Simulation summary

tolbachite (CuCl2) (C2/m) | PBE+D4 | volume per atom: 21.6 Å^3/atom; vs expt.: volume = 21.92 Å³/atom (diffraction)
ScGaO3 (R3c), -1% uniaxial strain along [0001] | DFT (PBEsol) | volume per atom: 10.6 Å^3/atom
MoSnS4 (Cmmm) | DFT (PBEsol) | volume per atom: 20.8 Å^3/atom
Sn3Ge4Si5 (P3m1) | DFT (PBEsol) | volume per atom: 24.3 Å^3/atom
wurtzite indium antimonide (No. 186) | r2SCAN meta-GGA | volume per atom: 35.3 Å^3/atom; vs expt.: InSb (F-43m): volume = 33.98 Å³/atom (diffraction)
monoclinic MoWTi2C4 (No. 12) | r2SCAN meta-GGA | volume per atom: 10.2 Å^3/atom
monoclinic Zr3SiO8 (No. 12) | DFT (PBEsol) | volume per atom: 11.4 Å^3/atom
cubic SiO2 (silica) (No. 227), +2.4% uniaxial deformation along [001] | PET-OMat-S (machine-learned potential) | volume per atom: 17.4 Å^3/atom; vs expt.: unstrained SiO2 (Fd-3m): volume = 15.04 Å³/atom (diffraction)
monoclinic Zr5HfN6 (No. 12), -1% isotropic strain within the (100) plane | PET-OMAD-S (machine-learned potential) | volume per atom: 11.6 Å^3/atom
tetragonal NiLa2SiO6 (No. 123) | MACE-MPA-0 (machine-learned potential) (remark: not the ground state) | volume per atom: 11.4 Å^3/atom
trigonal Re2Sn2S7Se (No. 156) | PBE+D3(BJ) | volume per atom: 19.9 Å^3/atom
monoclinic Ti3N2O3 (No. 8), -0.5% isotropic strain within the (010) plane | DFT (PBE) | volume per atom: 11.6 Å^3/atom
tetragonal Ga5CoTi (No. 123), +2% uniaxial deformation along [001] | PET-OMAD-S (machine-learned potential) | volume per atom: 14.9 Å^3/atom
rhombohedral TiTa2HfSi4 (No. 160) | vdW-DF-cx | volume per atom: 17.2 Å^3/atom
zinc-blende SiGe (No. 216) | DFT (PBEsol) | volume per atom: 21.2 Å^3/atom
tetragonal AlGaSb2 (No. 115) | DFT (PBE) | volume per atom: 30.5 Å^3/atom
hexagonal ScTlS2 (No. 194) | DFT-LDA | volume per atom: 21.5 Å^3/atom
trigonal Ga2PAs (No. 156), +1.6% uniaxial deformation along [0001] | DFT-LDA | volume per atom: 21.0 Å^3/atom
hexagonal SiP2O7 (silicon pyrophosphate) (No. 176), +1% isotropic strain within the (0001) plane | PET-OMAD-S (machine-learned potential) | volume per atom: 12.0 Å^3/atom; vs expt.: unstrained SiP2O7 (P21/c): volume = 10.88 Å³/atom (diffraction)
NiAs-type RhBi (P63/mmc) | DFT-LDA | volume per atom: 20.2 Å^3/atom; vs expt.: volume = 20.55 Å³/atom (diffraction)
CaF2-type nickel disilicide | DFT-LDA | volume per atom: 12.8 Å^3/atom; vs expt.: volume = 13.17 Å³/atom (diffraction)
orthorhombic NiCo3Si8 (No. 65) | PET-MAD-S 1.6 (machine-learned potential) | volume per atom: 12.5 Å^3/atom
Hf2Ti2AlN3 (P63/mmc), +2% biaxial strain in the (0001) plane | PET-MAD-S 1.6 (machine-learned potential) | volume per atom: 12.8 Å^3/atom
tetragonal SnCd4SiO8 (No. 82) | RPBE | volume per atom: 16.2 Å^3/atom
cubic aluminum nitride (No. 216) | PET-OMAD-S (machine-learned potential) | volume per atom: 10.5 Å^3/atom; vs expt.: AlN (P63mc): volume = 10.43 Å³/atom (diffraction)
Cu2InAlO4 (Imm2) | DFT (PBE) | volume per atom: 12.2 Å^3/atom
SbNbC2 (P63mc) | rev-vdW-DF2 | volume per atom: 18.8 Å^3/atom
rhombohedral Zn3CdSSe3 (No. 160), -2% uniaxial deformation along [1-100] | r2SCAN meta-GGA | volume per atom: 23.2 Å^3/atom
orthorhombic Cu3AsP2Cl2 (No. 42), under 4.5 GPa pressure | DFT (PBE) | volume per atom: 19.1 Å^3/atom
GaAlN2 (P3m1), +1.6% biaxial strain in the (0001) plane | DFT-LDA | volume per atom: 11.0 Å^3/atom
monoclinic AlGaAg2S4 (No. 5) | DFT (PBEsol) | volume per atom: 20.8 Å^3/atom
hexagonal LiAlO2 (lithium aluminate) (No. 194) | DFT-LDA | volume per atom: 9.5 Å^3/atom; vs expt.: LiAlO2 (P41212): volume = 10.43 Å³/atom (345 K, diffraction)